{"formula": "NbNiB2", "sg": "Pnma", "xc": "PBEsol", "atomic volume [Å³ per atom]": 9.4}
{"formula": "Lu2TiO5(001) surface", "sg": "Cmcm", "case": "slab thickness = 15.4 Å", "xc": "r2SCAN", "electron affinity [eV]": 1.12}
{"formula": "GaAlS2Se(010) surface", "sg": "Cm", "case": "slab thickness = 11.2 Å", "xc": "WC", "IP [eV]": 5.83}
{"formula": "Sn5SiGe4", "sg": "Cm", "xc": "HSE06", "calculated VBM–CBM gap [eV]": 0.00}
{"formula": "Ag4Zn8Ga", "sg": "Pmm2", "xc": "r2SCAN", "DOS near E_F (about ±0.4 eV) [states/eV per atom]": 0.259}
{"formula": "ordered Mg0.8Zn0.2In", "sg": "P-1", "xc": "PET-OMat-S (machine-learned potential)", "atomic volume [Å³ per atom]": 23.1}
{"formula": "PdBr3", "sg": "C2/m", "case": "atomically thin sheet, N = 2 layers", "xc": "rVV10", "remark": "doubtful: the cells may differ in a second way, such as a distortion that only some of them made, so their differences needn't come from the stated change", "cleavage energy E_cl [J/m2]": 0.36}
{"formula": "In2Ga2AlN5", "sg": "Cm", "case": "C substituting for N (next to 2 Ga and 2 In), 1 in 25", "xc": "HSE06", "energy of substitution [eV]": 3.39}
{"formula": "ordered Cs1.5Rb0.5CdPb", "sg": "Pm", "case": "thallium dopant on a lead site (Tl_Pb) (site 2 of 2), substituted fraction x = 1/8", "xc": "r2SCAN", "energy of substitution [eV]": 0.79}
{"formula": "ordered PbS0.75Se0.25(001) surface", "sg": "Pmmn", "case": "slab thickness = 16.8 Å", "xc": "PBEsol", "electron affinity [eV]": 3.97}
{"formula": "Zr3RuZn2", "sg": "P-3m1", "case": "(10-10) surface, 8.0 Å film", "xc": "PBEsol", "γ_surf [J/m2]": 1.82}
{"formula": "Co2AlSi2", "sg": "P-3m1", "case": "molybdenum dopant on an aluminum site (Mo_Al), substituted fraction x = 1/6", "xc": "r2SCAN+rVV10", "energy of substitution [eV]": 2.20}
{"formula": "Cu2CdSiS4", "sg": "I-42m", "experimental value": "Cu2CdSiS4 (Pmn21): volume 19.24 Å³/atom (diffraction)", "xc": "r2SCAN+SOC", "atomic volume [Å³ per atom]": 19.1}
{"formula": "Nb2MoGe6(001) surface", "sg": "C222", "case": "slab thickness = 13.4 Å", "xc": "PBEsol", "γ_surf [J/m2]": 1.83}
{"formula": "ZrNb2C3", "sg": "Immm", "xc": "HSE12s+SOC", "calculated VBM–CBM gap [eV]": 0.00}
{"formula": "CeNiZn(10-10) surface", "sg": "P-62m", "case": "slab thickness = 17.8 Å", "xc": "MACE-MPA-0 (machine-learned potential)", "γ_surf [J/m2]": 1.26}
{"formula": "Hf2Mn3Ga", "sg": "R-3m", "case": "scandium dopant on a hafnium site (Sc_Hf), substituted fraction x = 1/8", "xc": "SOGGA", "energy of substitution [eV]": 0.32}
{"formula": "InAl2P3(010) surface", "sg": "Cc", "case": "slab thickness = 17.8 Å", "xc": "N12", "calculated VBM–CBM gap [eV]": 1.44}
{"formula": "Mn2InTaO6", "sg": "R3", "case": "F substituting for O (site 1 of 2), 1 in 24", "xc": "r2SCAN+rVV10", "remark": "doubtful: it includes the strain energy of another functional's geometry", "energy of substitution [eV]": 1.27}
{"formula": "Ti4MoSi3", "sg": "Cmmm", "case": "neutral O interstitial, 32-atom cell", "xc": "r2SCAN+D3(BJ)", "DOS near E_F (about ±0.4 eV) [states/eV per atom]": 0.700}
{"formula": "NaTl2CrCl6(10-10) surface", "sg": "P-3m1", "case": "slab thickness = 6.0 Å", "xc": "HSE12s", "largest atomic spin magnetic moment [Bohr magnetons]": 2.910}
{"formula": "BaMnZnSe3", "sg": "Cmcm", "case": "S substituting for Se (6-fold site), 1 in 18", "xc": "r2SCAN", "remark": "not the ground state", "net spin magnetisation per cell [Bohr magnetons]": 30, "largest atomic spin magnetic moment [Bohr magnetons]": 4.599}
{"formula": "Al2In2BN2As3", "sg": "Pm", "xc": "r2SCAN", "remark": "doubtful: it includes the strain energy of another functional's geometry", "E_form [eV atom⁻¹]": -0.25}
{"formula": "Nb5Ge(010) surface", "sg": "Cmmm", "case": "slab thickness = 6.8 Å", "xc": "vdW-DF", "calculated VBM–CBM gap [eV]": 0.00}